DFT results

At the PBEsol level, CaMnO₃ (Cmcm) shows a largest on-site spin moment of 2.551 μB, a magnetocrystalline anisotropy energy E_MCA (positive favors an easy axis) of -0.011 meV per atom, a MAE per unit volume (positive for easy-axis anisotropy) of -0.108 MJ/m³ and an orbital magnetic moment of the most magnetic element of -0.024 μB. Experiment gives CaMnO3 (orthorhombic perovskite, Pnma) an ordered moment of 2.75 μB (for Mn). At the HSE06@PBE level, Sr₂SbTaO₆ (R3̄) (at a pressure of 6 GPa) shows a calculated band-gap energy of 2.39 eV. At the HSE06 level, KRb3I4 (Cmmm) shows an average volume per atom of 50.2 Å^3/atom. At the LDA level, CoPd₄Ni₂Cu (P4mm) shows a mean density of states in a window of roughly ±0.2 eV centred on EF of 1.283 states/eV per atom, a spin polarization around the Fermi energy of -67.38 % and a largest on-site spin moment of 1.888 μB. According to HSE06, GaInAl₂N₄ (C2/m) has an average volume per atom of 9.6 Å^3/atom. At the r2SCAN level, SbVO₄ (I4₁/a) shows a hole effective mass (harmonic mean over directions) of 0.831 m₀ and a median energy of optical transitions of 4.251 eV. According to PBEsol+SOC, ErMoN2 (R-3m) (remark: not the ground state) has a net spin moment of 0.59 μB per atom. At the PBEsol level, AlBPSb (Pm) (ε_biax = -1% in the (001) plane) shows a R(589 nm) of 38.26 %, a n(589 nm) of 4.098, an extinction coefficient at 589 nm of 0.749, a n(193 nm) of 1.212 and an extinction coefficient at 193 nm of 2.746. At the PET-OMAD-S (machine-learned potential) level, Ca₃PdGa₃Ge₂ (P6̄2m) (ε_biax = +3% in the (0001) plane) shows an average volume per atom of 20.5 Å^3/atom. According to PBEsol, FeAuSb₄ (P2/m) has an average volume per atom of 22.4 Å^3/atom. At the DSH level, Pb₂HgO₂Cl₂ (C2/m) shows a calculated band-gap energy of 3.74 eV. According to MS2, CaCu₄P₂ (R3̄m) (remark: doubtful: it includes the strain energy of another functional's geometry) has a formation energy of -0.37 eV/atom. According to TASK, MgAgGaTe₃ (Cm) (remark: doubtful) has a hole effective mass (harmonic mean over directions) of 0.636 m₀. At the r2SCAN level, Ba₂Bi₂O₅ (Ima2) shows an average volume per atom of 19.7 Å^3/atom. At the GFN1-xTB (tight binding) level, Ge₃Si₂C (Cm) (ε_biax = +1% in the (001) plane) shows an E_strained − E_unstrained of 1.963 meV per atom and an average in-plane stress (tensile positive) of 1.714 GPa. According to r²SCAN+D3(BJ), Ta2SiSeTe (P3m1) (-2% uniaxial strain along [1-100]) has an average transverse strain of 0.496 %. At the PBEsol level, C₂ZnN₂ (I4̄2d) shows a calculated minimum vertical band gap of 5.474 eV. According to r²SCAN0, filled β-cristobalite-type CsTaN₂ (Fd3̄m) has a lowest photon energy hν with α ≥ 10 μm⁻¹ of 4.176 eV, a R(589 nm) of 15.26 %, a n(589 nm) of 2.282, an extinction coefficient at 589 nm of 0.000, a n(193 nm) of 1.619 and an extinction coefficient at 193 nm of 0.905. According to rSCAN, K2Mg2SbBi (P4mm) (remark: doubtful: it includes the strain energy of another functional's geometry) has a formation energy of -0.67 eV/atom. According to HSE06+D3(BJ), CaMn₂O₈ (P3̄m1) has an electron effective mass of 1.68 m₀. According to SevenNet-l3i5 (machine-learned potential), Ti₄RuFe₃ (I4/mmm) (ε_biax = -2.25% in the (001) plane) has an E_strained − E_unstrained of 13.79 meV per atom and an average in-plane stress (tensile positive) of -7.500 GPa. According to HSE06, MoAu5 (P-62m) (-1% biaxial strain in the (0001) plane) has a net spin moment of 0.18 μB per atom. At the evGW0@r²SCAN level, B2Sc3N4P (I-4m2) shows a calculated minimum vertical band gap of 1.340 eV. According to r2SCAN, KCoBr₃ (P6₃/mmc) (FM) has an average volume per atom of 28.9 Å^3/atom. At the SOGGA level, ordered CoSe₀.₅S₀.₅ (P3̄m1) (remark: doubtful: it includes the strain energy of another functional's geometry) shows a formation energy of -0.29 eV/atom. According to r²SCAN+D3(BJ), ordered In₀.₇₅Ga₀.₂₅Se (P3m1) has an average volume per atom of 28.3 Å^3/atom. At the HSE06 level, rhombohedral perovskite BiAlO₃ (ε_biax = -1% in the (112̄0) plane) shows a lattice parameter a of 5.331 Å, a unit-cell edge length c of 13.22 Å, a volumetric mass density of 8.630 g/cm³, a mean nearest-neighbour (NN) spacing of 1.946 Å, a minimum first-shell distance around Bi of 2.274 Å and a longest Bi–neighbour distance in the first coordination sphere of 2.526 Å. Measurements on unstrained BiAlO3 (R3c) find a = 5.375, c = 13.391 Å (powder). Measurements on unstrained BiAlO3 (perovskite, R3c) find a density of 8.201 g/cm³ (from unit-cell volume). According to r2SCAN, Rh₄CuAl₃ (R3̄m) has a lattice parameter a of 4.193 Å, a unit-cell edge length c of 20.59 Å, a volumetric mass density of 8.837 g/cm³, a mean nearest-neighbour (NN) spacing of 2.547 Å, a minimum first-shell distance around Al of 2.533 Å and a longest Al–neighbour distance in the first coordination sphere of 2.998 Å. According to r2SCAN, Cd₆SSeTe₄ (Cm) has an electron effective mass of 0.13 m₀. At the PET-MAD-S 1.6 (machine-learned potential) level, Li₂AuTaSe₂S₂ (Fmm2) shows a Voigt–Reuss–Hill shear modulus of 11.25 GPa, a polycrystalline Young's modulus (Hill) of 30.51 GPa, an isotropic Poisson ratio (VRH) of 0.356, a longitudinal sound velocity vl (polycrystalline) of 3.044 km s⁻¹, a polycrystalline transverse sound velocity of 1.439 km s⁻¹ and a Debye temperature from elastic wave velocities of 168.4 K. At the HSE06 level, Mg₂GaSbN₄ (Pmc2₁) shows a total energy with respect to the Pmn21-ordered phase of 60.38 meV per atom. According to PBEsol, Pb₂Hg₄SSe₅ (P3m1) has an average volume per atom of 31.0 Å^3/atom.